Simulation summary

compound, symmetry, case, observed, theory, remark, result
CuRuCaSi2, I-4m2, -, -, MACE-MPA-0 (machine-learned potential), -, formation energy -0.5 eV per atom
Sn2Pd, Fm-3m, -, -, DFT (LDA), -, bulk modulus 101 GPa
NiSnF6, R-3, at 2.5 GPa, -, PBEsol+SOC, -, "largest spin moment on one atom 1.690 μB; largest orbital moment on one atom, in size 0.167 μB"
InGa3NP2As, Pmm2, -3% biaxial strain in the (001) plane, -, DFT (r2SCAN), -, volume 19 Å³ per atom
Ir7Fe, Fm-3m, under 5 GPa pressure, -, DFT (r2SCAN), not the ground state, net magnetic moment 0.6 μB per atom
Zr3C2, R3m, -, -, hybrid DFT (HSE06), -, density of states within about 0.2 eV of the Fermi level 0.471 states/eV per atom
NiFe2W, P4/mmm, -, -, PET-OMat-S (machine-learned potential), -, shear modulus (Hill average) 120.5 GPa; Young's modulus (Hill average) 299.9 GPa; elastic constant C11 304.5 GPa; elastic constant C12 149.2 GPa; elastic constant C13 150.1 GPa; elastic constant C33 255.2 GPa
BaSrInAsO6, F-43m, -, -, DFT-PBEsol, -, mean electron effective mass 0.15 electron masses
Zn2Pt4Sc2PrLa, C222, -, -, DFT-PBEsol, -, mean distance from Pr to its 8 nearest neighbours 3.148 Å
ScInN2, R-3m, at 2 GPa, -, DFT-PBEsol, without LO-TO splitting, highest zone-center phonon frequency 590 cm⁻¹
AlGa2N2As, Imm2, -, -, hybrid DFT (HSE06), -, calculated band gap 0.0 eV
CsSrH2F, P4/mmm, "+3% biaxial strain in the (001) plane, other dimensions held", -, OFR2, -, calculated band gap 3.0 eV
PbAuCs2F6, Fm-3m, -, -, SevenNet-l3i5 (machine-learned potential), -, volume 21 Å³ per atom
TiNi3, Fmmm, -, TiNi3 (P63/mmc): volume 11.67 Å³/atom (diffraction), hybrid DFT (HSE06), -, volume 11 Å³ per atom
Mn2FeHf3Sb6, P-31m, -, -, PBEsol+DMFT, -, largest lasting moment of a d shell in the paramagnet 3.580 μB; largest instantaneous moment of a d shell 3.720 μB
Bi2Li2O2SSe, P4mm, -, -, DFT (LDA), -, mean electron effective mass 0.27 electron masses